Simulation summary

DFT-PBE predicts that La2RuAlO6 (R-3) (-1% uniaxial strain along [0001]) has a net moment of 0.10 μB per atom. vdW-DF predicts that La3FeAl2O9 (P4/mmm) (remark: doubtful) has a largest spin moment on one atom of 2.091 μB. DFT-PBEsol predicts that hexagonal Mn3Ni3AsP2 (P-6, no. 174) (biaxial ε∥ = -1.2%, (0001) plane) has a strain normal to the (0001) plane of 1.311 %. DFT-PBEsol gives rhombohedral GaAlAsSb (R3m, no. 160) (biaxially strained by +2.4% in the (0001) plane, cell otherwise fixed) an energy relative to the unstrained cell of 12.02 meV/atom and a mean in-plane stress, positive in tension of 2.997 GPa. DFT (r2SCAN) gives rhombohedral LuAlO3 (R32, no. 155) (remark: doubtful) a hole mass (harmonic mean over directions) of 1.620 m_e. In the lab, In0.5Ga0.5P (R3m) shows a band gap of 1.8 eV (CuPt-ordered, 298 K, spontaneously ordered sample, approximate value). PBE+D3(BJ) predicts that CuPt-type In0.5Ga0.5P has a theoretical band gap of 0.74 eV. DFT-PBEsol predicts that a sheet of NbOTe has a density of states within about 0.2 eV of the Fermi level of 1.050 states/eV per atom. DFT-PBE gives rhombohedral MoSn3S8 (R-3m, no. 166) (biaxial ε∥ = -1%, (0001) plane) a density of states within about 0.4 eV of the Fermi level of 0.477 states/eV per atom, an energy relative to the unstrained cell of 1.110 meV/atom and a mean in-plane stress, positive in tension of -0.725 GPa. DFT-PBE predicts that HfMoO5 (C2/m) (-2.4% uniaxial strain along [100]) has a theoretical band gap of 1.84 eV. EAM (force field) predicts that tetragonal FeAu2Ni (P4/mmm, no. 123) (remark: not the ground state) has an elastic constant C44 of 64.73 GPa, a Poisson's ratio (Hill average) of 0.376, a longitudinal speed of sound in a polycrystal of 3.671 km/s, a transverse speed of sound in a polycrystal of 1.638 km/s and an elastic Debye temperature of 227.6 K. DFT-PBE gives tetragonal Bi4P (I4/mmm, no. 139) a density of states within about 0.2 eV of the Fermi level of 0.588 states/eV per atom. DFT (LDA) predicts that hexagonal ordered Si0.5Sn0.5 (P6_3mc, no. 186) has a volume of 25.9 Å³ per atom. When WSi2 (I4/mmm) is measured, the Poisson's ratio is 0.15 (single crystal, ultrasonic pulse echo at room temperature) and the Debye temperature is 715 K. DFT-PBE gives C40 WSi2 an elastic constant C44 of 137.8 GPa, a Poisson's ratio (Hill average) of 0.227, a longitudinal speed of sound in a polycrystal of 6.541 km/s, a transverse speed of sound in a polycrystal of 3.889 km/s and an elastic Debye temperature of 536.8 K. PBE+D3(BJ) gives a 2D form of BiSbTe3 (isotropic in-plane strain of -1.5%) an electron affinity of 3.98 eV. DFT (r2SCAN) predicts that CuAu-ordered Ga0.5Al0.5N (-1% [001] uniaxial strain) has a theoretical smallest direct gap of 3.398 eV. optB86b-vdW predicts that rhombohedral Li9P2N (R-3m, no. 166) (biaxially strained by +3% in the (10-10) plane, cell otherwise fixed) has a mean electron mass of 0.39 electron masses. DFT (LDA) gives tetragonal KAgO (I4/mmm, no. 139) a mean electron mass of 0.53 electron masses. PBE+D3(BJ) predicts that tetragonal Al3Sn (I4/mmm, no. 139) has an energy of formation of 0.18 eV per atom. PBE+D3(BJ) predicts that orthorhombic GaB5N4P2 (Amm2, no. 38) has a longest distance from N to its first shell of neighbours of 1.591 Å. PBE+D3(BJ) predicts that zinc-blende ZnS (F-43m) (remark: doubtful: it includes the strain energy of another functional's geometry) has an energy relative to the P3m1 structure of -1.06 meV/atom. DFT-PBE gives tetragonal ordered Ga0.5Al0.5P (P-4m2, no. 115) (cell parameters taken from GaAlAs2) a mean distance to the nearest neighbour of 2.482 Å and a mean distance from the P site to its 4 nearest neighbours of 2.486 Å. DFT-PBEsol predicts that monoclinic SnCdGe2N4 (Cm, no. 8) (remark: doubtful: the gap is so narrow that the bands may be inverted) has a mean electron mass of 0.44 electron masses. DFT (r2SCAN) gives GeSiO4 (I-4) a theoretical band gap of 5.42 eV. DFT-PBEsol predicts that K4ZnHgCl8 (Pm) has an energy of formation of -1.54 eV per atom.